* tetragonal Au$_{5}$NiAs (space group P4/mmm, no. 123): DFT (PBEsol) formation energy from the elements 0.15 eV atom⁻¹
* wurtzite InSb (space group P63mc): BLYP formation energy from the elements -0.21 eV atom⁻¹; vs experimental value: InSb (F-43m): formation enthalpy -34.1 kJ/mol, or -0.1767 eV/atom (298 K, tin solution calorimetry)
* ScV2O6 (space group C2/m): DFT (PBEsol) formation energy from the elements -2.68 eV atom⁻¹
* monoclinic HfSn$_{7}$B$_{4}$N$_{4}$ (space group Cm, no. 8): DFT (r2SCAN) formation energy from the elements 0.21 eV atom⁻¹
* monoclinic Y$_{4}$Pb$_{3}$Si$_{5}$ (space group C2, no. 5): DFT (r2SCAN) formation energy from the elements -0.35 eV atom⁻¹
* hexagonal RbTlSc$_{2}$S$_{4}$ (space group P-6m2, no. 187): DFT (PBEsol) formation energy from the elements -1.60 eV atom⁻¹
* rhombohedral TlSnBi (space group R3m, no. 160): DFT (r2SCAN) (remark: doubtful: it includes the strain energy of another functional's geometry) formation energy from the elements 0.05 eV atom⁻¹
* NaLi2YP2 (space group P-3m1): hybrid DFT (HSE06) formation energy from the elements -1.04 eV atom⁻¹
* monoclinic La$_{2}$YLi$_{3}$O$_{6}$ (space group C2/m, no. 12): SevenNet-l3i5 (machine-learned potential) formation energy from the elements -2.76 eV atom⁻¹
* CFN (space group I4mm): N12 (remark: doubtful: it includes the strain energy of another functional's geometry) formation energy from the elements -0.08 eV atom⁻¹
* Li2ReS3 (space group R-3c): N12 formation energy from the elements -0.60 eV atom⁻¹
* Ag2CaBr4 (space group C2/m): DFT (LDA) (remark: doubtful: it includes the strain energy of another functional's geometry) formation energy from the elements -1.23 eV atom⁻¹
* rhombohedral ordered HgSi$_{0.25}$Ge$_{0.75}$ (space group R3m, no. 160): r²SCAN-L (remark: doubtful: it includes the strain energy of another functional's geometry) formation energy from the elements 0.34 eV atom⁻¹
* rhombohedral HgBe$_{4}$S$_{2}$Te$_{3}$ (space group R3m, no. 160): DFT (r2SCAN) formation energy from the elements -0.49 eV atom⁻¹
* Bi2GaSbTe6 (space group Pm): rVV10 formation energy from the elements -0.16 eV atom⁻¹
* orthorhombic LuAlTa$_{2}$N$_{4}$O$_{2}$ (space group Fmm2, no. 42): DFT (PBEsol) formation energy from the elements -1.52 eV atom⁻¹
* orthorhombic NiSi$_{2}$ (space group Pnnm, no. 58): MACE-MPA-0 (machine-learned potential) formation energy from the elements -0.20 eV atom⁻¹; vs experimental value: NiSi2 (CaF2 type, Fm-3m): formation enthalpy -20.7 kcal/mol, or -0.299 eV/atom
* rhombohedral Ca$_{2}$BiI (space group R-3m, no. 166): hybrid DFT (HSE06) formation energy from the elements -1.31 eV atom⁻¹
* orthorhombic Hf$_{2}$TiVO$_{8}$ (space group Pmmn, no. 59): DFT (PBEsol) formation energy from the elements -3.16 eV atom⁻¹
* Sc5Ga3N8 (space group Cmm2): PET-OMat-S (machine-learned potential) formation energy from the elements -1.21 eV atom⁻¹
* NbAu (space group P4/mmm): RPA@PBEsol (remark: doubtful: it includes the strain energy of another functional's geometry) formation energy from the elements -0.13 eV atom⁻¹
* trigonal Cd$_{2}$SnSSe$_{2}$ (space group P-3m1, no. 164): AM05 formation energy from the elements -0.49 eV atom⁻¹
* tetragonal Ti$_{3}$Fe$_{4}$Sn (space group P4/mmm, no. 123): DFT (PBEsol) formation energy from the elements -0.35 eV atom⁻¹
* trigonal CaYAu$_{2}$Sn$_{2}$ (space group P-3m1, no. 164): r²SCAN+D3(BJ) formation energy from the elements -0.81 eV atom⁻¹